Calculated properties

Formula	Symmetry	System	Theory	Remark	Maximum zone-center phonon frequency (no LO-TO splitting) [cm^-1]	experiment
ordered PtS0.25Se1.5Te0.25	P3m1	-	rVV10	without LO-TO splitting	280	-
HfMn2As2	I4/mmm	-	PBEsol	without LO-TO splitting	372	-
CdZnSSe	R3m	-	LDA	without LO-TO splitting	314	-
carbon dioxide	P4_2/mnm	under 1 GPa	PET-MAD-S 1.6+D3(BJ) (machine-learned potential)	without LO-TO splitting	2285	CO2 (alpha-CO2 (cubic), Pa-3): highest zone-centre phonon 2344 cm⁻¹ (film, 65 K, infrared transmission spectroscopy)
Ti2NiLi5	I4/mmm	-	HSE06	without LO-TO splitting	443	-
NiAgPd3Al	P-6m2	-	EAM (force field)	without LO-TO splitting	266	-
La2Rh4FeAs3	P-4m2	-	MACE-MPA-0 (machine-learned potential)	without LO-TO splitting	221	-
Co2VGeSi2	P4/mmm	-	MACE-MPA-0 (machine-learned potential)	without LO-TO splitting	312	-
W2MoPt	R-3m	-	EAM (force field)	without LO-TO splitting	182	-
Fe3Cu2Co2	C2/m	-	MACE-MPA-0 (machine-learned potential)	without LO-TO splitting	242	-
hexagonal close-packed magnesium	-	-	PET-OMat-S (machine-learned potential)	without LO-TO splitting	245	highest zone-centre phonon 7.23 THz (hcp, 290 K, Γ3+ mode, from force-constant fit to measured phonon data)
MoMg6	Fm-3m	-	PET-OMat-S (machine-learned potential)	without LO-TO splitting	354	-
V3MoCo3Al	P-6m2	-	PET-OMat-S (machine-learned potential)	without LO-TO splitting	374	-
Nb6MnMg	Pm-3	-	PBEsol	without LO-TO splitting	340	-
Nb2TaMo6	C2/m	-	SevenNet-l3i5 (machine-learned potential)	without LO-TO splitting	237	-
Li4PtO4	I4/m	-	PBEsol	without LO-TO splitting	658	-